First-principles data

When AlCoGe [P4/nmm, no. 129] is calculated with PBEsol, the average volume per atom is 13.8 Å³/atom.

We ran r2SCAN+SOC on GaAlCo<sub>4</sub>Nb<sub>2</sub> [P4/mmm, no. 123] (1/1 SL) and found that its magnetic moment per atom is 0.50 μ_B/atom.

We ran MACE-MPA-0 (machine-learned potential) on MgPb2SnSe2S2 [P21/m] (2 + 2 superlattice) and found that its bulk modulus K is 43 GPa.

When AlCsAsH [P3m1, no. 156] is calculated with TPSS, the m<sub>e</sub>* is 0.20 mₑ.

When a sheet of SrH2S2 (two layers, turned 180°, H over S) is calculated with HSE06+D3, the a is 4.642 Å, the distance between the outermost atomic planes is 11.61 Å and the centre-to-centre interlayer spacing is 6.202 Å.

When Co<sub>8</sub>VNbLu<sub>2</sub> [P-4m2, no. 115] (1/1 SL) is calculated with PBEsol+SOC, the magnetic moment per atom is 0.14 μ_B/atom.

When CuCo<sub>4</sub>Fe<sub>3</sub> [P4/mmm, no. 123] is calculated with r²SCAN, the calculated band gap is 0.00 eV.

We ran N12-SX on AuRbC<sub>2</sub> [P4/mmm, no. 123] and found that its calculated band gap is 2.79 eV.

We ran HSE06 on Al<sub>2</sub>Rh [Fm-3m, no. 225] and found that its density of states within about 0.4 eV of the Fermi energy is 0.385 states/eV per atom.

We ran PET-MAD-S 1.6 (machine-learned potential) on NiAs-type SnIr and found that its average volume per atom is 19.4 Å³/atom. Experimentally, it has a volume of 19.05 Å³/atom (diffraction).

We ran LDA on ZnIrTiMg [F-43m, no. 216] and found that its average volume per atom is 14.4 Å³/atom.

We ran r²SCAN on SnCo<sub>2</sub>Mn [P4/mmm, no. 123] and found that its C<sub>13</sub> is 115.7 GPa, its C<sub>33</sub> is 201.5 GPa, its C<sub>44</sub> is 126.6 GPa, its largest on-site spin moment is 3.497 Bohr magnetons, its polycrystalline Poisson's ratio ν (Hill average) is 0.254 and its polycrystalline P-wave velocity is 5.446 km s⁻¹. Experimentally, SnCo2Mn (L2_1, Fm-3m) has an ordered moment of 3.6 μB (for Mn).

When ZnHg<sub>3</sub>S<sub>2</sub>Te<sub>2</sub> [P3m1, no. 156] is calculated with WC, the spectral reflectance at 589 nm is 32.16 %, the n(589 nm) is 3.434, the extinction coefficient k at 589 nm is 0.767, the n(193 nm) is 1.689 and the extinction coefficient k at 193 nm is 1.999.

When Sc<sub>2</sub>LaSi [Cmcm, no. 63] is calculated with r²SCAN, the D<sub>calc</sub> is 4.201 g/cm³, the mean nearest-neighbour distance is 2.953 Å, the a is 4.322 Å, the lattice parameter b is 21.20 Å, the c-axis lattice parameter is 4.433 Å and the mean nearest-neighbour (NN) distance of scandium for a coordination number of 10 is 3.168 Å.

We ran WC on Cr<sub>8</sub>NbTaHf<sub>2</sub> [P-4m2, no. 115] (1/1 SL) (remark: doubtful: it includes the strain energy of another functional's geometry) and found that its formation enthalpy is -0.11 eV per atom.

We ran PBEsol on SnZr [Cmcm, no. 63] and found that its formation enthalpy is -0.54 eV per atom.

We ran r²SCAN on TiZrGe<sub>2</sub>O<sub>8</sub> [P2/c, no. 13] (2/2 SL) and found that its average volume per atom is 11.2 Å³/atom.

When SrO [P6<sub>3</sub>/mmc, no. 194] is calculated with rigid-ion Morse (force field), the C<sub>44</sub> is 38.25 GPa, the polycrystalline Poisson's ratio ν (Hill average) is 0.279, the polycrystalline P-wave velocity is 4.976 km s⁻¹, the polycrystalline transverse sound velocity is 2.756 km s⁻¹ and the Debye temperature derived from elastic moduli is 354.4 K. In the lab, SrO (Fm-3m) shows a Poisson's ratio of 0.235 (isotropic average of measured elastic constants), a longitudinal speed of sound of 5.761 km/s (240 K, Hill average of single-crystal elastic constants) and a transverse speed of sound of 3.49 km/s (240 K, Hill average of single-crystal elastic constants). In the lab, SrO (rock salt, Fm-3m) shows a Debye temperature of 438.5 K (296 K, from elastic constants, Hill average of single-crystal elastic constants, ultrasonic pulse).

We ran PBEsol on Ti2W2Co2CuAg [Pm] (1 + 1 superlattice) and found that its formation enthalpy is 0.09 eV per atom.

We ran r²SCAN on Sn<sub>2</sub>In<sub>4</sub>AgLiSr<sub>2</sub> [Aem2, no. 39] (2/2 SL) and found that its D<sub>calc</sub> is 6.098 g/cm³, its mean nearest-neighbour distance is 2.909 Å, its a is 13.11 Å, its lattice parameter b is 6.548 Å, its c-axis lattice parameter is 12.52 Å and its mean nearest-neighbour (NN) distance of silver for a coordination number of 5 is 2.816 Å.

When MnSe [P6<sub>3</sub>/mmc, no. 194] is calculated with LDA (remark: not the ground state), the density of states within about 0.4 eV of the Fermi energy is 0.994 states/eV per atom, the spin polarization near E<sub>F</sub> is -28.37 % and the largest on-site spin moment is 3.323 Bohr magnetons.

We ran mBEEF on Ti3Ag3Pt2 [R-3m] (2 + 2 superlattice) (remark: doubtful: it includes the strain energy of another functional's geometry) and found that its formation enthalpy is -0.34 eV per atom.

We ran mBEEF on NbS2 [R-3m] and found that its density of states within about 0.4 eV of the Fermi energy is 0.518 states/eV per atom.

When Li2PbPH [Cmcm] is calculated with HSE06, the density of states within about 0.4 eV of the Fermi energy is 0.067 states/eV per atom.